First-principles data

PBEsol predicts that the ThRu2Ge2(100) surface (space group No. 139) (4.2 Å thick film) has a work function of 4.41 eV.
GLLB-SC gives the (100) surface of Si3GeSn2 (space group I-4m2) (8.3 Å film, hydrogen-capped) a calculated smallest direct gap of 1.410 eV.
HSE06@PBE predicts that the Ta2O5(010) surface (space group No. 65) (19.7 Å thick film) has an electron affinity of 3.96 eV. In experiments on Ta2O5 (phase not stated), the electron affinity is 3.3 eV.
PBEsol gives CoAl3 (space group No. 221) a lattice constant a of 3.763 Å.
rigid-ion Morse (force field) predicts that ZrSiO4 (space group No. 3) has a volume of 17.0 Å³ per atom. In the lab, ZrSiO4 (I41/amd) shows a volume of 10.91 Å³/atom (diffraction).
PW91 predicts that the α-Bi2Pd(010) surface (space group No. 12) (6.5 Å thick film) has a density of states within about 0.2 eV of the Fermi level of 0.516 states/eV per atom.
PBEsol predicts that the zinc-blende GaSb(110) surface (8.6 Å thick film) has a surface energy of 0.56 J/m².
PBE predicts that the Ni3Al4(001) surface (space group No. 12) (13.6 Å thick film) has a density of states within about 0.2 eV of the Fermi level of 0.534 states/eV per atom.